crystal & symmetry & system & method & result & observed \\
\hline
In2 Ni8 P1 & #123 & O(P) center, 1 out of 4 & r2SCAN & unit-cell parameter a 3.650 Å; c 10.06 Å; average distance from the dopant site to its 8 nearest neighbors 2.175 Å; change in cell volume per atom -0.936 % & - \\
Fe1 In1 Pd6 & #123 & Ni(Fe) center, 1 out of 4 & r2SCAN & unit-cell parameter a 3.938 Å; c 7.809 Å; average distance from the dopant site to its 12 nearest neighbors 2.735 Å; change in cell volume per atom -0.300 % & - \\
L12 Fe3Ga & Pm-3m & - & r2SCAN & unit-cell parameter a 3.641 Å; calculated density 8.164 g cm⁻³; mean NN distance 2.574 Å; average nearest-neighbor distance around Ga (CN = 12) 2.574 Å & a = 3.701 Å (diffraction) \\
Pb4 S4 Sn1 Te1 & #107 & - & HSE06 & unit-cell parameter a 4.245 Å; c 32.00 Å; calculated density 6.933 g cm⁻³; mean NN distance 2.826 Å; average nearest-neighbor distance around Te (CN = 6) 3.286 Å & - \\
Pd1 Sr1 Te3 Zr1 & #11 & Sn(Pd) center, 1 out of 4 & r2SCAN & unit-cell parameter a 8.576 Å; b-axis lattice constant 4.184 Å; c 10.24 Å; average distance from the dopant site to its 8 nearest neighbors 3.054 Å; change in cell volume per atom 1.367 % & - \\
Ge6 S1 Se4 Te1 & #1 & I(Te) center, 1 out of 4 & PBEsol & unit-cell parameter a 3.942 Å; b-axis lattice constant 6.814 Å; c 10.80 Å; average distance from the dopant site to its 6 nearest neighbors 3.057 Å; change in cell volume per atom 0.907 % & - \\
Ni6 P4 Sc1 & #187 & - & r2SCAN & unit-cell parameter a 6.552 Å; c 3.492 Å & - \\
Co2 Ga1 Y2 & #65 & - & PBEsol & unit-cell parameter a 3.704 Å; b-axis lattice constant 12.83 Å; c 3.850 Å; calculated density 6.631 g cm⁻³; mean NN distance 2.537 Å; minimum nearest-neighbour distance 2.249 Å & - \\